Within phonons alone in PBEsol, at 300 K, MgRhH (#123) is found to have a 300 K mean free path of conduction electrons of 24.0 nm.

In2ZrBr6 (P4/mnc) was studied in r2SCAN+rVV10, where its magnetization M equals 0.0 μB per atom.

LiHS (#40) was studied in r2SCAN+rVV10, where its magnetization M equals 0.0 μB per atom.

LuB2C2 (P4/mbm) was studied in r2SCAN+rVV10, where its average volume per atom equals 10 Å³/atom. As measured, LuB2C2 (P4/mbm) has a volume of 9.76 Å³/atom (diffraction).

Ra2CuScO4 (P4/mmm) was studied in DFT-HSE06, where its calculated bandgap energy equals 3.6 eV.

Within a relaxation time of 10 fs in r2SCAN with spin-orbit coupling, Tl₂SeCl₆ (#225) (temperature: 600, doping: 21) is found to have an n-type PF_max (600 K, τ = 10 fs) of 30.8 μW/(cm K²) and a power factor S²σ at optimal hole doping at 600 K for a relaxation time of 10 fs of 28.0 μW/(cm K²).

Within DFT-HSE06, Bi(C₂O₄)(OH) (#62) is found to have a magnetization M of 0.0 μB per atom.

Sn₂IF₃ (#20) was studied in DFT-r2SCAN, where its ΔE_f equals -1.9 eV per atom.